Q: What does PET-OMat-S (machine-learned potential) give for As1 Ga2 N1 (space group P4̄m2, #115) (sheared by +1.5% between the [001] and [110] axes)?
A: The energy relative to the unstrained cell is 0.597 meV/atom and the shear stress is 0.819 GPa.

Q: What does DFT (PBEsol) give for B2 Mn1 (space group P6/mmm, #191) (remark: not the ground state)?
A: The volume is 7.4 Å³/atom.
Experimentally, it has a volume of 7.92 Å³/atom (diffraction).

Q: What does PBE+U give for MgMnTe2 (space group P-4m2)?
A: The net magnetic moment is 0.00 μB/atom.

Task: estimate the SevenNet-l3i5+D3(BJ) (machine-learned potential) result for Sc4AlN5 (space group I4/mmm).
Answer: formation energy -1.90 eV/atom

Task: estimate the r2SCAN meta-GGA result for Al1 Ga2 P3 (space group P6₃mc, #186).
Answer: formation energy -0.59 eV/atom

Q: What does CHGNet 0.3.0 (machine-learned potential) give for PtVSi (space group P63/mmc) (+1.5% biaxial strain in the (0001) plane, other dimensions held)?
A: The energy relative to the unstrained cell is 7.809 meV/atom and the mean in-plane stress, positive in tension is 5.923 GPa.

Task: estimate the PET-OMAD-S (machine-learned potential) result for Mo1 Nb1 Si4 Ti2 (space group Pmm2, #25).
Answer: shear modulus (Hill average) 68.05 GPa, Young's modulus (Hill average) 179.0 GPa, Poisson's ratio (Hill average) 0.315, longitudinal speed of sound in a polycrystal 6.694 km/s, transverse speed of sound in a polycrystal 3.479 km/s and elastic Debye temperature 473.7 K

Q: What does HSE06@PBE give for Mg1 Te1 (space group P6₃mc, #186) (at a pressure of 1.5 GPa)?
A: The theoretical smallest direct gap is 3.304 eV.
In the lab, Mg1 Te1 (F-43m) at ambient pressure shows a band gap of 3.5 eV (quoted in the Experimental column of Table 1).

Q: What does PBE+SOC give for WSiC2 (space group R3m) (+2.25% uniaxial strain along [0001], other dimensions held)?
A: The density of states within about 0.2 eV of the Fermi level is 0.376 states/eV per atom and the mean Fermi velocity is 3.370 10⁵ m/s.

Q: What does DFT (PBEsol) give for As1 Cl1 K1 La1 (space group R3m, #160)?
A: The formation energy is -1.49 eV/atom.

Task: estimate the DFT (PBE) result for ordered InP₀.₅As₀.₅ (space group R3m, #160).
Answer: lowest optical phonon at the zone centre (negative if imaginary) 47.99 cm⁻¹

Task: estimate the rev-vdW-DF2 result for Co3 Fe2 Ni3 (space group Pmmm, #47) (remark: doubtful: it includes the strain energy of another functional's geometry).
Answer: formation energy -0.04 eV/atom

Q: What does DFT (PBEsol) give for As1 P1 Sb2 (space group P2₁3, #198) (remark: doubtful: it includes the strain energy of another functional's geometry)?
A: The formation energy is 0.32 eV/atom.

Task: estimate the r²SCAN+D4 result for Ag2H2OSe (space group Pm) (+1.5% shear strain between [010] and [100]) (remark: doubtful: the gap is so narrow that the bands may be crossed or inverted).
Answer: theoretical band gap 0.09 eV

Q: What does DFT (PBEsol) give for Ag2 Co1 Cu1 (space group Pmm2, #25) (at a pressure of 9 GPa)?
A: The volume is 13.2 Å³/atom.

Task: estimate the PBE+U result for Cu3 Eu2 Ni9 P7 (space group P6̄, #174).
Answer: largest spin moment on one atom 6.660 μB

Task: estimate the PET-MAD-S 1.6 (machine-learned potential) result for Ge2 Sb2 Te5 (space group P1̄, #2) (ordered, space group P1̄, 61% unlike pairs).
Answer: volume 31.9 Å³/atom

Task: estimate the DFT (PBE) result for zincblende GaN (remark: without LO-TO splitting).
Answer: highest zone-center phonon frequency 513 cm-1
Experimentally, it has a highest zone-centre phonon of 552 cm⁻¹.

Task: estimate the DFT (PBEsol) result for K2 Te1 (space group Fm3̄m, #225) (at a pressure of 2 GPa).
Answer: theoretical band gap 2.39 eV

Q: What does r2SCAN meta-GGA give for Ba1 Fe2 La1 O6 (space group Fm3̄m, #225)?
A: The net magnetic moment is 0.84 μB/atom.

Q: What does MACE-MPA-0 (machine-learned potential) give for Fe7 W1 (space group Im3̄m, #229)?
A: The volume is 12.1 Å³/atom.

Q: What does MS2 give for a sheet of VSe2?
A: The density of states within about 0.2 eV of the Fermi level is 0.435 states/eV per atom, the spin polarisation near the Fermi level is 70.46 % and the largest spin moment on one atom is 1.228 μB.

Task: estimate the PET-OMat-S (machine-learned potential) result for Ge5SiN8 (space group I-4) (-0.5% biaxial strain in the (001) plane).
Answer: energy relative to the unstrained cell 0.482 meV/atom and mean in-plane stress, positive in tension -1.353 GPa

Task: estimate the DFT (PBE) result for Bi1 Fe2 La1 O6 (space group R32, #155).
Answer: net magnetic moment 0.65 μB/atom

Q: What does DFT (PBE) give for Li2CaTa2O7 (space group I4/mmm)?
A: The mean electron effective mass is 0.44 m_e.

Q: What does DFT (PBEsol) give for a 2D sheet of Se2 W1?
A: The work function is 4.97 eV.

Q: What does DFT (PBEsol) give for Al4 C4 Zr1 (space group P3̄m1, #164)?
A: The density of states within about 0.4 eV of the Fermi level is 0.119 states/eV per atom.

Q: What does DFT (PBEsol) give for In3 Li1 (space group Pm3̄m, #221) (remark: doubtful)?
A: The density of states within about 0.2 eV of the Fermi level is 0.450 states/eV per atom and the mean Fermi velocity is 10.59 10⁵ m/s.

Q: What does DFT (PBEsol) give for B6 Co1 Fe2 Ni3 (space group Amm2, #38) (under biaxial strain of -2.25% in the (010) plane)?
A: The longest distance from Co to its first shell of neighbours is 2.132 Å and the strain normal to the (010) plane is 2.888 %.

Q: What does r2SCAN meta-GGA give for rocksalt SrS (+3% axial strain along [001] at fixed cross-section)?
A: The hole mass (harmonic mean over directions) is 0.577 m_e, the energy relative to the unstrained cell is 8.132 meV/atom and the uniaxial stress, positive in tension is 2.952 GPa.

Q: What does r²SCAN+SOC give for cubic WC?
A: The bulk modulus is 382 GPa.
As measured, WC (hexagonal, P-6m2) has a bulk modulus of 439 GPa.

Task: estimate the DFT (PBE) result for Cr1 Mn1 P2 (space group P3̄m1, #164).
Answer: net magnetic moment 0.33 μB/atom